Si2C3 [I-4m2], -1.2% uniaxial strain along [001]
functional: DFT (PBEsol)
mean atomic volume: 9.3 Å^3/atom

orthorhombic MgBaTe2O7 [Ama2, orthorhombic]
functional: DFT (PBE)
mean atomic volume: 14.8 Å^3/atom
measured: volume 14.04 Å³/atom (296 K, diffraction)

trigonal copper aluminum gallium oxide (Cu2AlGaO4) [P-3m1, trigonal]
functional: r2SCAN meta-GGA
mean atomic volume: 10.5 Å^3/atom

Hg4PbSiP4 [Amm2], at 1 GPa
functional: PET-MAD-S 1.6 (machine-learned potential)
remark: doubtful: it relaxed to a cell whose proportions differ from the given one's by over 8%
mean atomic volume: 23.3 Å^3/atom

VCoSi [Pnma], +0.5% biaxial strain in the (001) plane
functional: PET-OMAD-S (machine-learned potential)
mean atomic volume: 11.7 Å^3/atom
measured: unstrained VCoSi (Pnma): volume 12.23 Å³/atom (293 K, diffraction)

Ta5Mo3 [R32]
functional: r2SCAN meta-GGA
mean atomic volume: 17.5 Å^3/atom

D022 Pd3Ta [I4/mmm]
functional: EAM (force field)
mean atomic volume: 15.7 Å^3/atom
measured: volume 15.01 Å³/atom (diffraction)

monoclinic Al2In3P3As2 [Cm, monoclinic], +1.5% equibiaxial strain in (001)
functional: DFT (PBEsol)
mean atomic volume: 24.6 Å^3/atom

rhombohedral Zn7S2Se5 [R3m, rhombohedral], ε_[0001] = +2.25%, uniaxial
functional: SevenNet-l3i5 (machine-learned potential)
mean atomic volume: 22.9 Å^3/atom

L21 InNi2Ti
functional: PET-OMat-S (machine-learned potential)
mean atomic volume: 14.3 Å^3/atom

tetragonal lead hafnium ruthenium oxide (Pb2HfRuO6) [I4mm, tetragonal]
functional: MACE-MPA-0 (machine-learned potential)
mean atomic volume: 13.6 Å^3/atom

CoCu2Al [P3m1], at 10 GPa
functional: DFT (PBEsol)
mean atomic volume: 11.2 Å^3/atom

monoclinic Sb4S3Te3 [P2/m, monoclinic]
functional: DFT-LDA
mean atomic volume: 26.8 Å^3/atom

tetragonal calcium lead zirconium oxide (CaPb2Zr3O9) [P4mm, tetragonal]
functional: DFT (PBEsol)
mean atomic volume: 14.3 Å^3/atom

tetragonal ZrTiCN [P4/mmm, tetragonal]
functional: DFT (PBEsol)
mean atomic volume: 11.1 Å^3/atom

trigonal ZnCdSSe [P3m1, trigonal]
functional: r2SCAN meta-GGA
mean atomic volume: 24.0 Å^3/atom